1. IrSi₃ (P6₃mc): SCAN net spin moment 0.00 Bohr magnetons per atom
2. MnB4 (P21/c): HSE06+D3 (remark: in its own antiferromagnetic order) net spin moment 0.00 Bohr magnetons per atom
3. CdI2-type TiTe₂: rVV10 net spin moment 0.00 Bohr magnetons per atom
4. FeAl₂O₄ spinel: vdW-DF-cx (remark: in its own antiferromagnetic order) net spin moment 0.00 Bohr magnetons per atom
5. Ba₂GdInSe₅ (Cmc2₁): AM05 (remark: in its own antiferromagnetic order) net spin moment 0.00 Bohr magnetons per atom
6. K2FeGe3Se8 (P21): HSEsol net spin moment 0.00 Bohr magnetons per atom
7. Ce₈Sb₂S₁₅ (I4₁cd): LDA net spin moment 0.32 Bohr magnetons per atom
8. A15 Ti₃Ir (Pm-3n): r2SCAN net spin moment 0.09 Bohr magnetons per atom
9. TmNi2B2C (I4/mmm): rev-vdW-DF2 (remark: 4f moments left out) net spin moment 0.00 Bohr magnetons per atom
10. alpha-CoI2 (P-3m1): B3LYP (remark: it relaxed far from the starting structure; in its own antiferromagnetic order) net spin moment 0.00 Bohr magnetons per atom
11. rutile IrO₂: HSE06 net spin moment 0.00 Bohr magnetons per atom
12. CeCu₂Si₂ (I4/mmm): BLYP (remark: in its own antiferromagnetic order) net spin moment 0.00 Bohr magnetons per atom
13. rock-salt GdN: r2SCAN+D4 net spin moment 3.50 Bohr magnetons per atom [experiment: saturation moment per atom 3.3 μB (0 K)]
14. C15 ScCo₂: r2SCANh (remark: in its own antiferromagnetic order) net spin moment 0.00 Bohr magnetons per atom
15. skutterudite CeOs₄P₁₂: r2SCANh (remark: in its own antiferromagnetic order) net spin moment 0.00 Bohr magnetons per atom
16. cubic pyrochlore Cd₂Re₂O₇: r2SCANh net spin moment 0.36 Bohr magnetons per atom
17. delafossite CuFeO2 (R-3m): vdW-DF2 (remark: in its own antiferromagnetic order) net spin moment 0.00 Bohr magnetons per atom [experiment: saturation moment per atom 1.25 μB (delafossite, rhombohedral, powder, in a saturating field, 8 K, pulsed-field magnetization)]
18. NiWO4 (P2/c): HSE06 (remark: in its own antiferromagnetic order) net spin moment 0.00 Bohr magnetons per atom
19. Co₂SiO₄ (Pnma): optB86b-vdW (remark: in its own antiferromagnetic order) net spin moment 0.00 Bohr magnetons per atom
20. Heusler Pd₂MnSn: r2SCAN+D4 net spin moment 1.09 Bohr magnetons per atom [experiment: saturation moment per atom 1.06 μB (L21, spontaneous magnetisation at 4.2 or 5 K)]
21. PrNi5 (P6/mmm): rev-vdW-DF2 (remark: 4f moments left out) net spin moment 0.23 Bohr magnetons per atom
22. Sc₅Ga₃ (P6₃/mcm): r2SCAN+rVV10 net spin moment 0.00 Bohr magnetons per atom
23. CoF2 (P42/mnm): vdW-DF3-opt2 (remark: in its own antiferromagnetic order) net spin moment 0.00 Bohr magnetons per atom
24. Pt: rev-vdW-DF2 net spin moment 0.00 Bohr magnetons per atom